Compound & Symmetry & Case & Functional & Remark & Result & experiment \\
\hline
ReMoB2 & I4_1md, #109 & - & MACE-MPA-0 (machine-learned potential) & - & single-crystal elastic constant C44 200.9 GPa & - \\
rock-salt HfN & Fm-3m, #225 & - & r2SCAN & - & single-crystal elastic constant C44 126.9 GPa; polycrystalline Poisson's ratio ν (Hill average) 0.259; longitudinal sound speed in the polycrystalline material 6.089 km/s; polycrystalline transverse sound velocity 3.474 km/s; Debye temperature derived from elastic moduli 509.6 K & C44 = 150 GPa (rock salt), Poisson's ratio = 0.25 (cubic), Debye temperature = 421 K (B1, calorimetric, computed per mole of metal atoms, not per mole of all atoms, low-temperature specific heat) \\
CuAu-I ordered InGaAs2 & P-4m2 & - & PET-OMAD-S+D3(BJ) (machine-learned potential) & - & single-crystal elastic constant C44 38.48 GPa; polycrystalline Poisson's ratio ν (Hill average) 0.303; Vickers hardness (empirical model) 4.322 GPa; longitudinal sound speed in the polycrystalline material 4.236 km/s; polycrystalline transverse sound velocity 2.253 km/s; Debye temperature derived from elastic moduli 257.6 K & - \\
MoCrC2 & P4/mmm, #123 & - & MACE-MPA-0 (machine-learned potential) & - & single-crystal elastic constant C44 88.79 GPa; polycrystalline Poisson's ratio ν (Hill average) 0.340; longitudinal sound speed in the polycrystalline material 7.954 km/s; polycrystalline transverse sound velocity 3.915 km/s; Debye temperature derived from elastic moduli 619.4 K & - \\
Hf3Ta5C8 & R-3m, #166 & - & MACE-MPA-0 (machine-learned potential) & - & single-crystal elastic constant C44 246.1 GPa & - \\
ordered CaCl1.5Br0.5 & P3m1, #156 & - & PET-MAD-S 1.6+D3(BJ) (machine-learned potential) & - & single-crystal elastic constant C44 5.76 GPa & - \\
ordered Sn0.5Ge0.5 & P3m1, #156 & - & PBE & - & single-crystal elastic constant C44 23.17 GPa; polycrystalline Poisson's ratio ν (Hill average) 0.266; Vickers hardness (empirical model) 3.750 GPa; longitudinal sound speed in the polycrystalline material 3.835 km/s; polycrystalline transverse sound velocity 2.166 km/s; Debye temperature derived from elastic moduli 230.8 K & - \\
Ni3Mn3SbP2 & P-6, #174 & - & SevenNet-l3i5 (machine-learned potential) & - & single-crystal elastic constant C44 53.23 GPa & - \\
AlYN2 & P4/mmm, #123 & - & PET-OMat-S (machine-learned potential) & - & single-crystal elastic constant C44 144.8 GPa & - \\
Ga3SbAs2 & P3m1, #156 & - & PET-OMAD-S (machine-learned potential) & - & single-crystal elastic constant C44 30.64 GPa & - \\
Al3N2As & P3m1, #156 & - & SevenNet-0 (machine-learned potential) & - & single-crystal elastic constant C44 30.32 GPa; polycrystalline Poisson's ratio ν (Hill average) 0.345; Vickers hardness (empirical model) 6.318 GPa; longitudinal sound speed in the polycrystalline material 6.853 km/s; polycrystalline transverse sound velocity 3.334 km/s; Debye temperature derived from elastic moduli 468.1 K & - \\
MoTa5N6 & P-31m, #162 & - & SevenNet-l3i5 (machine-learned potential) & - & single-crystal elastic constant C44 132.0 GPa & - \\
SnCs2GeI6 & P4/m, #83 & - & SevenNet-l3i5 (machine-learned potential) & - & single-crystal elastic constant C44 5.55 GPa & - \\
ordered MgS0.2Te0.8 & R3m, #160 & - & PET-OMat-S (machine-learned potential) & - & single-crystal elastic constant C44 10.15 GPa; polycrystalline Poisson's ratio ν (Hill average) 0.348; longitudinal sound speed in the polycrystalline material 3.886 km/s; polycrystalline transverse sound velocity 1.876 km/s; Debye temperature derived from elastic moduli 197.6 K & - \\
GaNi2Ti2P & R3m, #160 & - & PET-OMat-S+D3(BJ) (machine-learned potential) & - & single-crystal elastic constant C44 80.70 GPa & - \\
In3AlNSb3 & R3m, #160 & - & PET-OMat-S+D3(BJ) (machine-learned potential) & doubtful: the cell is unstable against strain in DFT & single-crystal elastic constant C44 11.20 GPa; polycrystalline Poisson's ratio ν (Hill average) 0.350; longitudinal sound speed in the polycrystalline material 3.529 km/s; polycrystalline transverse sound velocity 1.694 km/s; Debye temperature derived from elastic moduli 188.3 K & - \\
wurtzite InN & P63mc & at 3 GPa & PBE & - & single-crystal elastic constant C44 46.39 GPa & InN (P63mc): C44 = 55 GPa (film, grazing-incidence inelastic x-ray scattering) \\
Fe4ZnCaO8 & R3m, #160 & - & SevenNet-0 (machine-learned potential) & - & single-crystal elastic constant C44 44.06 GPa; polycrystalline Poisson's ratio ν (Hill average) 0.327; longitudinal sound speed in the polycrystalline material 6.675 km/s; polycrystalline transverse sound velocity 3.381 km/s; Debye temperature derived from elastic moduli 495.5 K & - \\
SnPtMgLi & F-43m, #216 & - & vdW-DF-cx & - & single-crystal elastic constant C44 69.85 GPa; polycrystalline Poisson's ratio ν (Hill average) 0.293; longitudinal sound speed in the polycrystalline material 4.150 km/s; polycrystalline transverse sound velocity 2.245 km/s; Debye temperature derived from elastic moduli 289.8 K & - \\
VNbC2 & P-6m2 & - & MACE-MPA-0 (machine-learned potential) & - & single-crystal elastic constant C44 90.74 GPa; polycrystalline Poisson's ratio ν (Hill average) 0.342; longitudinal sound speed in the polycrystalline material 8.391 km/s; polycrystalline transverse sound velocity 4.116 km/s; Debye temperature derived from elastic moduli 627.6 K & - \\
In5NP2As2 & R3m, #160 & - & PET-OMAD-S (machine-learned potential) & - & single-crystal elastic constant C44 23.93 GPa & - \\
ordered CdS0.2Se0.8 & R3m, #160 & - & MACE-MPA-0 (machine-learned potential) & - & single-crystal elastic constant C44 11.08 GPa; polycrystalline Poisson's ratio ν (Hill average) 0.357; longitudinal sound speed in the polycrystalline material 3.354 km/s; polycrystalline transverse sound velocity 1.581 km/s; Debye temperature derived from elastic moduli 171.6 K & - \\
ordered Cd0.5Hg0.5S & P-4m2, #115 & - & PET-OMat-S (machine-learned potential) & - & single-crystal elastic constant C44 25.37 GPa; polycrystalline Poisson's ratio ν (Hill average) 0.349; longitudinal sound speed in the polycrystalline material 3.537 km/s; polycrystalline transverse sound velocity 1.704 km/s; Debye temperature derived from elastic moduli 191.1 K & - \\
Mg2AsBr & R3m & - & MACE-MPA-0 (machine-learned potential) & - & single-crystal elastic constant C44 5.76 GPa; polycrystalline Poisson's ratio ν (Hill average) 0.346; longitudinal sound speed in the polycrystalline material 3.916 km/s; polycrystalline transverse sound velocity 1.903 km/s; Debye temperature derived from elastic moduli 206.3 K & - \\